Simulation summary

Q: What does PBE give for karelianite (V2O3)?
A: The largest single-site spin moment (m_max) is 1.063 Bohr magnetons.
Measurements on it find an ordered moment of 1.2 μB (for V).

Q: What does HSE06 give for Ti2TaHfO8 (C2/m)?
A: The largest single-site spin moment (m_max) is 0.459 Bohr magnetons.

Task: estimate the SCAN result for Ga3Fe (001) (P42/mnm) (16.2 Å thin film).
Answer: largest single-site spin moment (m_max) 1.930 Bohr magnetons

Q: What does HSE06 give for an isolated sheet of NiClI (R3m) (2 ML)?
A: The largest single-site spin moment (m_max) is 1.554 Bohr magnetons.

Q: What does LDA give for a neutral gallium-on-vanadium antisite defect in VGaSr2O6 (Fm-3m) (40-atom supercell)?
A: The largest single-site spin moment (m_max) is 0.000 Bohr magnetons.

Q: What does PBE give for EuTe (Fm-3m)?
A: The largest single-site spin moment (m_max) is 7.026 Bohr magnetons.
When EuTe (Fm-3m) is measured, the ordered moment is 6.94 μB (NaCl type, for Eu, extrapolated to 0 K).

Task: estimate the PBEsol result for a neutral Al vacancy in ScIn2Al3N6 (P31m) (36-atom cell) (remark: doubtful).
Answer: largest single-site spin moment (m_max) 0.432 Bohr magnetons

Q: What does HSE06 give for Fe14NiCoN4 (I4/mmm)?
A: The largest single-site spin moment (m_max) is 3.150 Bohr magnetons.

Task: estimate the PBEsol result for a neutral strontium monovacancy in TiSrO3 (R3m) (35-atom supercell).
Answer: largest single-site spin moment (m_max) 0.110 Bohr magnetons

Task: estimate the HSE06 result for a neutral P vacancy (site 2 of 2) in Al6P5N (P31m) (36-atom cell).
Answer: largest single-site spin moment (m_max) 0.051 Bohr magnetons

Q: What does r2SCAN give for high-temperature clinopyroxene CrLiSi2O6?
A: The largest single-site spin moment (m_max) is 2.387 Bohr magnetons.
Measurements on CrLiSi2O6 (P21/c) find an ordered moment of 2.06 μB (for Cr, by neutron diffraction).

Task: estimate the HSE06 result for beta-MnO2.
Answer: largest single-site spin moment (m_max) 2.514 Bohr magnetons
In experiments on MnO2 (P42/mnm), the ordered moment is 2.34 μB (for Mn).

Task: estimate the r2SCAN result for FeCrO3 (R-3).
Answer: largest single-site spin moment (m_max) 3.766 Bohr magnetons

Task: estimate the mBJ result for rhodochrosite (MnCO3).
Answer: largest single-site spin moment (m_max) 4.583 Bohr magnetons
As measured, MnCO3 (R-3c) has an ordered moment of 5 μB (calcite, for Mn).

Task: estimate the MS2 result for a tellurium substitutional on iodine (8-fold site) in PbLi4Se2I2 (P4/mmm) (substitution level 1/8).
Answer: largest single-site spin moment (m_max) 0.066 Bohr magnetons

Q: What does r2SCAN give for a bromine substitutional on oxygen (site 1 of 4) in NbTaY2O8 (C2) (substitution level 1/16) (remark: doubtful)?
A: The largest single-site spin moment (m_max) is 0.366 Bohr magnetons.